Formula & Symmetry & observed & Functional & Result \\
\hline
CuI & P3m1 & CuI (F-43m): formation enthalpy = -67.8 kJ/mol (298.15 K) & r2SCAN+rVV10 & formation energy -0.1 eV atom⁻¹ \\
TiMo$_{5}$P$_{2}$ & I222 & - & r²SCAN & square root of the Fermi-surface average of v_F² 2.29 10⁵ m/s \\
Sb$_{2}$O$_{3}$ & C2/m & Sb2O3 (phase not stated): density = 5.67 g/cm³ (printed as specific gravity), cohesive energy = 4.14 eV per atom (heats of formation) & r2SCAN+rVV10 & ρ 5.56 g/cm3; decomposition energy ΔE$_{d}$ (compound minus competing phases) 20 meV per atom; cohesion energy 4.26 eV atom⁻¹ \\
A15 V$_{3}$Co & - & - & r²SCAN & ρ 7.15 g/cm3; cohesion energy 4.85 eV atom⁻¹; DOS at the Fermi level 0.50 per eV per atom \\
YOBr$_{3}$ & Cmc2$_{1}$ & - & r2SCAN+rVV10 with independent particles and HSE06's gap, at long wavelengths & long-wavelength birefringence in the independent-particle approximation 0.609; static refractive index in the independent-particle approximation 2.07 \\
Ca2Mg2Cd & I4/mmm & - & r²SCAN & flat-surface solar absorptance 25 %; plasmonic quality factor −ε$_{1}$/ε$_{2}$ at 532 nm 1.93; R(532 nm) 78 %; luminous transmittance in daylight (10 nm film) 40 %; reflectance difference between polarizations at 532 nm 6 points \\
NaHg$_{2}$ & P6/mmm & formation enthalpy = -78.24 kJ/mol, or -0.2703 eV/atom (powder, 291 K, calorimetry) & r²SCAN & formation energy -0.3 eV atom⁻¹ \\
PbBiAsTe & P4/mmm & - & vdW-DF3-opt2 & formation energy -0.1 eV atom⁻¹ \\
KBi(SO$_{4}$)$_{2}$ & P-3 & - & r²SCAN & electronic contribution to the dielectric constant 2.81; lowest zone-center optical phonon frequency -72 cm-1; top of the phonon spectrum at Γ with the LO–TO correction applied 1279 cm-1 \\
TlGeI$_{2}$Cl & Cc & - & r2SCAN+rVV10 & formation energy -0.6 eV atom⁻¹ \\
RhIr & C2/m & - & r²SCAN & calculated band-gap energy 0.0 eV \\
CuAs$_{3}$ & Im-3m & - & r²SCAN & formation energy 0.2 eV atom⁻¹ \\